Computed values

| Formula | Symmetry | System | Functional | Remark | Result | experiment |
|---|---|---|---|---|---|---|
| In4S2Se3Te | Pm | - | HSE06+D3 | - | lattice constant a 6.973 Å; lattice constant b 3.939 Å; lattice constant c 9.861 Å; density 5.451 g/cm³; mean distance to the nearest neighbour 2.566 Å; β of the conventional cell 93.03 ° | - |
| cubic TaHfK2O6 | Fm-3m | La(K) defect, 1 out of 8 | r2SCAN | - | lattice constant a 8.125 Å; mean distance from the doped site to its 12 nearest neighbours 2.746 Å; change in volume per atom -0.604 % | - |
| orthorhombic ordered In0.5Ga0.5P | Pmc21 | - | HSE06 | - | lattice constant a 3.992 Å; lattice constant b 6.956 Å; lattice constant c 6.587 Å; density 4.476 g/cm³; mean distance to the nearest neighbour 2.411 Å; shortest distance between two atoms 2.363 Å | - |
| monoclinic Sn7Ru2La3 | P2/m | - | r2SCAN | - | lattice constant a 4.720 Å; lattice constant b 4.714 Å; lattice constant c 14.19 Å | - |
| trigonal Zn3Cu2Ni | P-3m1 | - | r2SCAN | - | lattice constant a 4.102 Å; lattice constant c 9.999 Å; density 8.705 g/cm³; mean distance to the nearest neighbour 2.485 Å; shortest distance between two atoms 2.472 Å | - |
| V3Pt4Ni | Pmmm | - | r2SCAN | - | lattice constant a 3.803 Å; lattice constant b 3.810 Å; lattice constant c 7.594 Å | - |
| Mo4SSe4Te3 | Cm | - | r2SCAN+rVV10 | - | lattice constant a 27.54 Å; lattice constant b 3.372 Å; lattice constant c 5.833 Å | - |
| orthorhombic Cu3SrO4 | Cmmm | - | r2SCAN | - | lattice constant a 5.468 Å; lattice constant b 10.92 Å; lattice constant c 3.557 Å | - |
| cubic CoRb3H6 | Fm-3m | - | PBEsol | - | lattice constant a 8.418 Å | - |
| orthorhombic AlAgRuMo5 | Pmm2 | - | r2SCAN | - | lattice constant a 4.932 Å; lattice constant b 4.975 Å; lattice constant c 4.978 Å | - |
| rhombohedral Zn2KBO3Br2 | R32 | Sb(Zn) defect, 1 out of 14 | r2SCAN | - | lattice constant a 4.948 Å; lattice constant c 29.07 Å; mean distance from the doped site to its 3 nearest neighbours 2.228 Å; change in volume per atom 1.690 % | - |
| trigonal VAgK2Cl6 | P-3m1 | - | r2SCAN | - | lattice constant a 6.947 Å; lattice constant c 6.587 Å | - |
| Ac4CoCl5 | Immm | - | r2SCAN | - | lattice constant a 4.105 Å; lattice constant b 8.652 Å; lattice constant c 17.61 Å; density 6.077 g/cm³; mean distance to the nearest neighbour 3.007 Å; shortest distance between two atoms 2.798 Å | - |
| orthorhombic Sn2SrTe3 | Pmc21 | Bi(Sn) defect (6-fold site), 1 out of 8 | r2SCAN | - | lattice constant a 4.356 Å; lattice constant b 11.91 Å; lattice constant c 7.949 Å; mean distance from the doped site to its 6 nearest neighbours 3.273 Å; change in volume per atom -0.185 % | - |
| GeSiO4 | I-4 | In substituting for Si, 12.5% In | r2SCAN | - | lattice constant a 5.020 Å; lattice constant c 7.474 Å; mean distance from the doped site to its 4 nearest neighbours 2.019 Å; change in volume per atom 2.841 % | - |
| orthorhombic NiYb2BaO5 | Immm | - | HSE06 | doubtful: the pseudopotential, basis or grid may have caused an error | lattice constant a 3.729 Å; lattice constant b 5.658 Å; lattice constant c 11.13 Å; density 8.799 g/cm³; mean distance to the nearest neighbour 2.177 Å; mean distance from Yb to its 7 nearest neighbours 2.304 Å | a = 3.745, b = 5.707, c = 11.04 Å (diffraction, on the paper's own axes) |
| tetragonal GaNi2Pt | I-4m2 | - | r2SCAN | - | lattice constant a 3.752 Å; lattice constant c 7.079 Å; density 12.74 g/cm³; mean distance to the nearest neighbour 2.579 Å; shortest distance between two atoms 2.579 Å | - |
| tetragonal Mn2ErSi2 | I4/mmm | Hf(Er) defect, 1 out of 5 | PBEsol | - | lattice constant a 3.801 Å; lattice constant c 10.18 Å; mean distance from the doped site to its 16 nearest neighbours 3.049 Å; change in volume per atom -1.866 % | - |
| orthorhombic CuMgBaSe3 | Cmcm | - | r2SCAN | - | lattice constant a 4.113 Å; lattice constant b 13.57 Å; lattice constant c 10.41 Å | - |
| triclinic Ga7N2P2As3 | P1 | - | r2SCAN | - | lattice constant a 3.746 Å; lattice constant b 6.427 Å; lattice constant c 11.13 Å | - |
| trigonal ordered HfSnS3.5Se0.5 | P3m1 | In(Sn) defect (next to 6 S), 1 out of 6 | r2SCAN+D3(BJ) | - | lattice constant a 3.658 Å; lattice constant c 23.87 Å; mean distance from the doped site to its 6 nearest neighbours 2.614 Å; change in volume per atom -0.295 % | - |
| monoclinic InSbSe | Cm | Te(Se) defect (site 2 of 2), 1 out of 12 | r2SCAN+D3(BJ) | - | lattice constant a 16.06 Å; lattice constant b 4.079 Å; lattice constant c 6.853 Å; mean distance from the doped site to its 3 nearest neighbours 2.829 Å; change in volume per atom 1.082 % | - |
| Ti2AgCu3 | P3m1 | Zn substituting for Ag, 1 in 9 | r2SCAN | - | lattice constant a 2.710 Å; lattice constant c 13.40 Å; mean distance from the doped site to its 12 nearest neighbours 2.731 Å; change in volume per atom -0.641 % | - |
| monoclinic VTiO4 | P21/m | P(O) defect (site 4 of 4), 1 out of 16 | PBEsol | - | lattice constant a 5.547 Å; lattice constant b 3.637 Å; lattice constant c 8.960 Å; mean distance from the doped site to its 2 nearest neighbours 2.268 Å; change in volume per atom -5.310 % | - |